Calculated properties

With DFT-r2SCAN, we obtain for the (010) surface of GaAl4As5 (Cm) (8.0 Å film) a valence band maximum below the vacuum level of 5.6 eV. Calculations on ordered ZnS0.6Se0.2Te0.2 (Imm2, orthorhombic) with DFT (LDA) yield a theoretical E_gap of 1.0 eV. Calculations on a (010)-oriented Cd2ZnS2Se surface (Imm2, orthorhombic) (thickness t = 8.3 Å) with Stillinger-Weber (force field) yield a γ_surf of 0.9 J/m^2. With r²SCAN+rVV10, we obtain for AgAu (P4/mmm, tetragonal) a bulk modulus B of 141 GPa. Calculations on a (11-20)-oriented ZrWN2 surface (P-6m2, hexagonal) (thickness t = 7.3 Å) with DFT-r2SCAN yield an electronic density of states near the Fermi level (within about 0.2 eV) of 0.267 states/eV per atom. Calculations on a (111) thin film of NiAs2 (t ≈ 10 Å, outermost As atoms replaced with Bi) with DFT-PBEsol yield an electronic density of states near the Fermi level (within about 0.2 eV) of 0.658 states/eV per atom. Calculations on a 2D form of NbS2 (P6_3mc, hexagonal) (layer count 2) with DFT (LDA) yield an E_vac − E_F of 5.6 eV. Calculations on a neutral Hf-on-Nb antisite in HfNbC2 (P4/mmm) (32-atom cell, from the pure elements) with DFT-r2SCAN (remark: doubtful) yield an E_form of -1.0 eV. With RPBE+D3, we obtain for a sheet of SnSSe (C2/m) (1 layer) a theoretical E_gap of 1.0 eV. Experiment gives SnSSe (alloy, P-3m1) a band gap of 1.59 eV (nanostructure, diffuse reflectance). With DFT-PBE, we obtain for P substituting for S (site 4 of 4) in 8H-ZnS (P63mc) (12.5% P) a theoretical max. energy gap near E_F of 0.927 eV and a theoretical energy gap between occupied and unoccupied states of 0.000 eV. Experimentally, undoped ZnS (8H, P63mc) has a band gap of 3.83 eV. Calculations on the (001) surface of alpha-Sn (Fd-3m) (10.0 Å film, hydrogen-capped) with DFT-PBE yield a valence band maximum below the vacuum level of 4.8 eV. Calculations on a (001) slab of moganite (SiO2) (thickness t = 13.7 Å) with HSE06@PBE yield a theoretical minimum vertical band gap of 4.033 eV. As measured, bulk SiO2 (P42/mnm) has an optical gap of 8.75 eV (single crystal, 290 K, optical absorption threshold).